tetragonal ordered LiBr0.5Cl0.5 (space group #123) | r2SCAN meta-GGA | average ε∞ 3.016 | n_avg (long-wavelength limit, mean over directions) 1.737 | ne − no -0.006
hexagonal molybdenum ruthenium silicide (MoRu3Si4) (space group #187) | DFT (PBEsol) | enthalpy of formation -0.52 eV per atom
orthorhombic tantalum tungsten molybdenum sulfide (Ta2WMoS8) (space group #25), V_Ta⁰ (site 2 of 2), 24-atom supercell, referenced to the pure elements | PBE+D3(BJ) | defect formation energy 6.67 eV
monoclinic niobium tungsten selenide (NbWSe4) (space group #12), two-dimensional crystal, 1 layer thick | r²SCAN+D3(BJ) | density of states within about 0.2 eV of the Fermi energy 0.478 states/eV per atom
orthorhombic ordered Nb0.5Ta0.5Si (space group #25), Pb_Ta, 1 out of 8 | RPBE | density of states within about 0.4 eV of the Fermi energy 0.453 states/eV per atom
rhombohedral ruthenium aluminum boride (RuAl2B6) (space group #166), V_Al⁰, 36-atom supercell | DFT (PBE) | avg. 1NN radial relaxation around the defect (+ outward, − inward) 0.018 angstrom | largest host-atom relaxation distance 0.221 angstrom
monoclinic MnFe2Ni3 intermetallic (space group #10), (001) slab, t_film = 6.1 Å | DFT (PBEsol) | density of states within about 0.2 eV of the Fermi energy 1.081 states/eV per atom | spin polarization ratio near the Fermi energy -37.68 % | maximum atom-resolved spin moment 2.866 Bohr magnetons
(11-20)-oriented rhombohedral scandium aluminate surface (space group #161), t_film = 7.7 Å | DFT (PBE) | CBM depth below vacuum 2.86 eV
trigonal BInP2 (space group #156), Ge_In, 1 out of 9 | r2SCAN meta-GGA | unit-cell parameter a 3.620 angstrom | c-axis length 6.296 angstrom | average bond length at the dopant site (4 nearest neighbors) 2.333 angstrom | volumetric strain based on volume per atom -1.480 %
monoclinic ordered Hf0.5Ti0.5O2 (space group #11), V_Ti⁰, 24-atom supercell | PBE+rVV10L | total spin moment per cell 2 Bohr magnetons | maximum atom-resolved spin moment 0.715 Bohr magnetons
hafnium silicon telluride, Se_Te in a sheet, biaxial ε∥ = +0.5%, doping level 1 in 8 | rev-vdW-DF2 (remark: doubtful) | work function φ 4.67 eV
vacancy-ordered double perovskite Rb2PdCl6 (space group Fm-3m) | MACE-MPA-0 (machine-learned potential) | volume per atom 29.8 Å3/atom [experimental value: volume 27.69 Å³/atom (diffraction)]
NbW2Mo2 (space group Fmmm), (010) surface, 4.5 Å film | DFT (PBEsol) | surface energy per unit area 3.06 J m-2
(001)-oriented monoclinic copper diphosphide surface (space group #14), t_film = 13.7 Å | DFT (PBEsol) | surface energy per unit area 1.34 J m-2
cubic cesium tin lead fluoride (Cs4SnPb3F12) (space group #229) | DFT (PBEsol) | calculated VBM–CBM gap 2.07 eV
hexagonal CuGa2N4Si (space group #187) | DFT (PBEsol) | calculated VBM–CBM gap 0.00 eV
(100)-oriented tetragonal BrClTi surface (space group #129), t_film = 6.6 Å | DFT-LDA | CBM depth below vacuum 3.66 eV
orthorhombic GeHf2O8Sn (space group #71) | DFT (PBE) | unit-cell parameter a 6.298 angstrom | lattice parameter b 6.774 angstrom | c-axis length 6.727 angstrom | mass density 7.826 g/cc | ⟨dNN⟩ 1.995 angstrom | average distance from Ge to its 6 nearest neighbors 1.961 angstrom
(11-20)-oriented rhombohedral ordered Hg0.5Zn0.5Te surface (space group #160), t_film = 6.7 Å | DFT-LDA | valence band maximum below the vacuum level 5.18 eV
body-centered tetragonal zinc(II) oxide | HSE06@PBE | calculated widest gap in the density of states around EF 2.592 eV | calculated E_gap (HOMO-LUMO) 2.592 eV [experimental value: ZnO (P63mc): band gap 3.2 eV (bulk)]
orthorhombic Co2GeNi2Si7 (space group #42), Cu_Si (site 1 of 5), 1 out of 14 | DFT (PBEsol) | density of states within about 0.4 eV of the Fermi energy 0.317 states/eV per atom
CoNiB (space group Ima2), (010) surface, 9.8 Å film | DFT (PBEsol) | ⟨dNN⟩ 2.016 angstrom | geometric slab thickness excluding atomic radii 8.858 angstrom | minimum atomic pair distance r_min 1.907 angstrom
HfSnSe4, sheet | DFT (PBEsol) | Γ-point frequency of the computational cell's topmost phonon branch 231.8 1/cm
rhombohedral yttrium aluminum nitride (YAlN2) (space group #166) | revTPSS (remark: doubtful: it includes the strain energy of another functional's geometry) | enthalpy of formation -1.33 eV per atom